La2Zn2SiGe (P-6m2)
functional: PBEsol
average DOS within approximately ±0.2 eV of the Fermi level: 0.739 states/eV per atom

Pt3 Se2 (R32)
functional: rev-vdW-DF2
remark: without LO-TO splitting
top zone-centre optical mode: 205 cm^-1

As4 La2 Mn1 Pt3 (P-4m2), ferromagnetic (100) planes stacked antiferromagnetically
functional: HSE06
remark: doubtful: it includes the strain energy of another functional's geometry
total energy relative to the ferromagnetically initialized calculation: 41.63 meV per Mn atom

Au2Ag6Bi (Immm)
functional: HSE06
V/N: 19.0 Å^3/atom

Ba2 O8 Ru3 (C2/m), biaxial ε∥ = -2.4%, (001) plane
functional: LDA
average DOS within approximately ±0.4 eV of the Fermi level: 0.651 states/eV per atom

L10 PtMn, ε_[100] = +2.25%, uniaxial
functional: PBEsol
strain energy: 5.101 meV atom⁻¹
longitudinal stress in uniaxial tension (+) or compression (−): 5.209 GPa

orthorhombic ZnGeN2 (Pna2_1), ε_[100] = +1.5%, uniaxial
functional: r2SCAN
a: 5.535 Å
lattice constant b: 6.400 Å
c: 5.183 Å
mass per unit volume: 6.006 g/cm3
nearest-neighbor distance averaged over all atoms: 1.904 Å
shortest N–neighbor distance in the first coordination shell: 1.857 Å
experimental value: ZnGeN2 (ordered orthorhombic, wurtzite-derived, Pna21): a = 6.45, b = 5.462, c = 5.193 Å (powder X-ray diffraction, on the paper's own axes)

Bi6 Ge1 Te10 (R-3m)
functional: r2SCAN+D3(BJ)
V/N: 33.9 Å^3/atom

Co1 Ni2 Sn3 (P-3m1)
functional: PET-OMat-S (machine-learned potential)
remark: without LO-TO splitting
top zone-centre optical mode: 176 cm^-1

BaPbNCl (Pmm2), at 6 GPa
functional: WC
average DOS within approximately ±0.2 eV of the Fermi level: 0.226 states/eV per atom
average Fermi velocity: 4.589 10⁵ m/s

Cu6 O7 Si2 (C2/m)
functional: r2SCAN
mass per unit volume: 5.413 g/cm3
nearest-neighbor distance averaged over all atoms: 1.763 Å
a: 12.00 Å
lattice constant b: 8.789 Å
c: 9.914 Å
conventional unit cell angle β: 104.7 °

ordered Mg0.25Zn0.75Po (P-43m)
functional: PET-MAD-S 1.6+D3(BJ) (machine-learned potential)
heat of formation: -0.39 eV per atom

Pt8 V1 (I4/mmm)
functional: LDA
remark: doubtful: it includes the strain energy of another functional's geometry
heat of formation: -0.27 eV per atom

Al1 Cu3 (P6_3/mmc), biaxial ε∥ = -2.25%, (10-10) plane
functional: EAM (force field)
strain energy: 11.53 meV atom⁻¹
average of the two in-plane principal stresses (tension taken as positive): -7.133 GPa

Li1 Na1 O6 Ta2 (Amm2)
functional: PBEsol
mass per unit volume: 6.588 g/cm3
nearest-neighbor distance averaged over all atoms: 1.983 Å
a: 7.848 Å
lattice constant b: 5.537 Å
c: 5.660 Å
mean distance d_avg of the 12 nearest atoms from the Li site: 2.768 Å

As1 Ge1 Ni1 Zr1 (P4/nmm), P = 8 GPa
functional: TASK
remark: doubtful: the run may have ended in a false, metastable or unconverged electronic or spin state
average DOS within approximately ±0.2 eV of the Fermi level: 0.686 states/eV per atom
spin polarization around the Fermi energy: -19.08 %
highest spin moment of any atom: 0.132 Bohr magnetons

RbPbP (P63mc)
functional: PBEsol
lowest q = 0 optical phonon frequency ν_opt (minus sign if imaginary): 28.50 cm^-1

ordered Al0.25Ga0.75N (Pmm2)
functional: GFN1-xTB (tight binding)
Debye temperature from elastic wave velocities: 476.6 K

Ru2In3Pb (Pmma)
functional: OFR2
calculated E_gap: 0.00 eV

Cd4 Hg2 S3 Se3 (P3m1), (0001) plane strained biaxially by +1.6%, remaining dimensions unchanged
functional: r2SCAN
calculated Eg (direct): 0.375 eV

Ba2 Pd1 S1 (R-3m)
functional: rMS-RPBEl
CBM effective mass: 0.34 m0

Cd2 Hf1 O6 Ti1 (R3), ε_[0001] = +3%, uniaxial
functional: HSE06
average transverse strain: -0.620 %

Bi2 P1 Sc6 (P-62m)
functional: MACE-MPA-0 (machine-learned potential)
GH: 44.64 GPa
VRH Young's modulus: 110.0 GPa
elastic stiffness constant C11: 122.6 GPa
elastic stiffness constant C12: 46.16 GPa
elastic stiffness constant C13: 42.50 GPa
elastic stiffness constant C33: 108.9 GPa

Mn3 Pt1 (P-4m2), ε_[100] = +1.6%, uniaxial
functional: PBEsol+DMFT
calculated E_gap: 0.00 eV
experimental value: unstrained Mn3 Pt1 (cubic L1_2, Pm-3m): band gap 0 eV (metallic, no gap)

InSnS (R-3m)
functional: r2SCAN+D3(BJ)
V/N: 29.2 Å^3/atom

zinc-blende MgSe, +1.12% shear, axes [001] and [110]
functional: PBEsol+D3
CBM effective mass: 0.19 m0

Ti1 Y5 Zn6 (Immm)
functional: PET-MAD-S 1.6 (machine-learned potential)
lowest q = 0 optical phonon frequency ν_opt (minus sign if imaginary): 30.73 cm^-1

Nb1 Pt2 Se4 Te2 (Cm), ε_[010] = -0.5%, uniaxial
functional: r2SCAN+rVV10
average DOS within approximately ±0.2 eV of the Fermi level: 0.460 states/eV per atom
strain energy: 0.173 meV atom⁻¹
longitudinal stress in uniaxial tension (+) or compression (−): -0.484 GPa

Cu5 Ni1 (Cmmm), P = 5 GPa
functional: r2SCAN
Debye temperature from elastic wave velocities: 405.0 K

In2 Pt3 (P6_3/mmc)
functional: r2SCAN
V/N: 18.9 Å^3/atom

Ag1 Cu1 Se1 (P6_3/mmc)
functional: LDA
average DOS within approximately ±0.2 eV of the Fermi level: 0.039 states/eV per atom

Hf3 S2 Se10 Ti3 (Cm)
functional: r2SCAN+D3(BJ)
mass per unit volume: 6.114 g/cm3
nearest-neighbor distance averaged over all atoms: 2.526 Å
a: 13.69 Å
lattice constant b: 10.89 Å
c: 6.284 Å
conventional unit cell angle β: 117.2 °